Computed values

Compound & Space group & System & expt. & Functional & Result \\
\hline
cubic Laves phase HfW₂ & - & - & volume 18.28 Å³/atom (diffraction) & LDA & cell volume per atom 17.5 A^3/atom \\
Hf₄BO₃ & Pm3̄m, No. 221 & - & - & SevenNet-0 (machine-learned potential) & polycrystalline longitudinal sound velocity 5.107 km/s; speed of sound (shear waves, polycrystal) 2.408 km/s; Debye temperature from elastic wave velocities 346.7 K \\
YAgSe2 & C2/m & -1.5% biaxial strain in the (100) plane & - & r2SCAN & cell volume per atom 25.7 A^3/atom \\
VMoCr₂C₂ & Pm, No. 6 & - & - & r2SCAN & formation energy from the elements -0.18 eV/atom \\
VBr₃ & C2/m, No. 12 & spin-polarized, FM & - & SOGGA11 & total magnetic moment per atom 0.50 Bohr magnetons per atom \\
FeNiAl₂ & P4/mmm, No. 123 & - & - & PBEsol & D(E) averaged from about 0.2 eV below to about 0.2 eV above EF 0.573 states/eV per atom; ⟨vF⟩ 3.114 10⁵ m/s \\
SrAuO₂ & C2/m, No. 12 & - & - & PBEsol & cell volume per atom 15.6 A^3/atom \\
Ti₂RuSi₂ & P4/mbm, No. 127 & uniaxial strain ∥ [100]: -0.8% & - & r2SCAN & calculated bandgap energy 0.00 eV \\
V₂Ir₃Zn & P4/mmm, No. 123 & P = 3 GPa & - & vdW-DF2 & cell volume per atom 14.9 A^3/atom \\
Ca₂AgBiTe₄ & P2/m, No. 10 & - & - & optPBE-vdW & cell volume per atom 32.2 A^3/atom \\
dry ice (CO₂) & - & P = 3 GPa & CO2 (solid, Pa-3) at ambient pressure: refractive index 1.41 (at 589 nm) & G0W0+BSE & binding energy Eb of the lowest-energy direct exciton 4.232 eV; index of refraction n at a wavelength of 589 nm accounting for electron-hole attraction 1.501 \\
BaMg₃O₄ & Cmmm, No. 65 & - & - & vdW-DF2 & electron effective mass 0.27 m0 \\